First-principles data

When orthorhombic Cu2ZnSnS2Te2 (Fmm2, #42) (at 4 GPa) is calculated with r2SCAN+SOC, the V/N is 22.7 Å3/atom.

When tetragonal TaTiSi (I4/mmm, #139) is calculated with optB88-vdW, the V/N is 15.7 Å3/atom.

We ran DFT (r2SCAN) on trigonal Ge5Si7 (P3m1, #156) and found that its V/N is 21.1 Å3/atom.

When monoclinic LuNbS4 (C2/c, #15) is calculated with DFT (r2SCAN), the V/N is 21.0 Å3/atom.

We ran TM on tetragonal MgIn2SnN4 (I-42m, #121) and found that its V/N is 14.8 Å3/atom.

We ran DFT (r2SCAN) on monoclinic GeSiN2O (Cm, #8) (+0.5% isotropic strain within the (001) plane) and found that its V/N is 12.9 Å3/atom.

When orthorhombic Sr2CuPdAl6 (Amm2, #38) is calculated with hybrid DFT (HSE06), the V/N is 20.7 Å3/atom.

When tetragonal V3Al (P4/mmm, #123) is calculated with PET-OMat-S (machine-learned potential), the V/N is 14.0 Å3/atom.

Measurements on BiOF (P4/nmm) find a volume of 14.57 Å³/atom (diffraction). When BiOF (R-3m) is calculated with PET-OMat-S (machine-learned potential), the V/N is 15.9 Å3/atom.

We ran DFT-PBEsol on rhombohedral In2NP (R3m, #160) and found that its V/N is 20.1 Å3/atom.

When W4Ru3 (R3m) is calculated with DFT-PBEsol, the V/N is 15.0 Å3/atom.

We ran HSE06+D3(BJ) on trigonal Hf3Se2Te4 (P-3m1, #164) and found that its V/N is 26.6 Å3/atom.